PET-OMat-S (machine-learned potential) gives orthorhombic Al₃BP₃As (Pmm2, #25) (-1% isotropic strain within the (001) plane) a volume of 18.6 Å³ per atom.
GGA-PBEsol predicts that orthorhombic Ag₂ZnO₂ (Ibam, #72) has a volume of 17.2 Å³ per atom.
GGA-PBEsol gives trigonal LaPbSbO₆ (P312, #149) (-1% isotropic strain within the (112̄0) plane) a volume of 14.7 Å³ per atom.
HISS predicts that tetragonal ZnGa₂SiP₄ (I4̄2m, #121) has a volume of 19.4 Å³ per atom.
r2SCAN meta-GGA predicts that tetragonal MgLaZnIn₂ (I4mm, #107) has a volume of 24.3 Å³ per atom.
GGA-PBEsol predicts that trigonal ordered MgS₀.₅Te₀.₅ (P3m1, #156) (pressure: 1 GPa) has a volume of 26.9 Å³ per atom.
r2SCAN meta-GGA gives tetragonal CuNi₂AuN (P4/mmm, #123) a volume of 11.2 Å³ per atom.
HSE06 hybrid DFT gives monoclinic Ba₂AuIn₃ (Cm, #8) a volume of 31.3 Å³ per atom.
GGA-PBEsol gives tetragonal Ir₂PtRhAl₂ (P4mm, #99) a volume of 13.8 Å³ per atom.
GGA-PBEsol predicts that orthorhombic Ta₃Ru (Immm, #71) has a volume of 16.5 Å³ per atom.
GGA-PBEsol gives orthorhombic Li₄Al₃ (Immm, #71) a volume of 16.2 Å³ per atom.
HSE12s gives AuGaO2 (P63/mmc) a volume of 11.9 Å³ per atom.
As measured, unstrained Cu2ZnGeSe4 (I-42m) has a volume of 21.73 Å³/atom (diffraction). SG4 predicts that stannite CZGeSe (I4̄2m, #121) (ε_[100] = -3.6%, uniaxial) has a volume of 21.2 Å³ per atom.
GGA-PBEsol predicts that hexagonal YCu₂Zn₃ (P6/mmm, #191) has a volume of 15.3 Å³ per atom.
In the lab, unstrained BaF2 (Fm-3m) shows a volume of 19.86 Å³/atom (diffraction). r2SCAN meta-GGA predicts that cubic barium difluoride (Fm3̄m, #225) (-1.6% isotropic strain within the (110) plane) has a volume of 19.4 Å³ per atom.
HSE06 hybrid DFT predicts that orthorhombic CrPd₂ (Fmmm, #69) has a volume of 15.0 Å³ per atom.
MS-B86bl gives tetragonal TiTaNb₂Ge₂ (P4mm, #99) a volume of 16.9 Å³ per atom.
r²SCAN+D3(BJ)-ATM predicts that monoclinic In₃Ga₃Sb₂As₃P (Cm, #8) has a volume of 26.7 Å³ per atom.
HISS predicts that Sr2PtAl (R3m) (+2% uniaxial strain along [11-20]) has a volume of 34.6 Å³ per atom.
rVV10 gives tetragonal ordered Ta₀.₅Nb₁.₅Se (P4mm, #99) a volume of 19.8 Å³ per atom.
r2SCAN meta-GGA predicts that tetragonal Ti₂VIr₂CuGa₂ (P4̄m2, #115) has a volume of 14.1 Å³ per atom.
HSE06 hybrid DFT predicts that cubic Pt₄AlGa₃Ge₄ (P4̄3m, #215) (ε_[001] = +1%, uniaxial) has a volume of 17.6 Å³ per atom.
GGA-PBEsol gives monoclinic Al₃Ga₂Sb₂As₃ (Cm, #8) (+0.5% isotropic strain within the (001) plane) a volume of 25.2 Å³ per atom.
PET-OMat-S+D3(BJ) (machine-learned potential) gives ZrSn2S3Se3 (P3m1) (-0.5% biaxial strain in the (0001) plane) a volume of 23.9 Å³ per atom.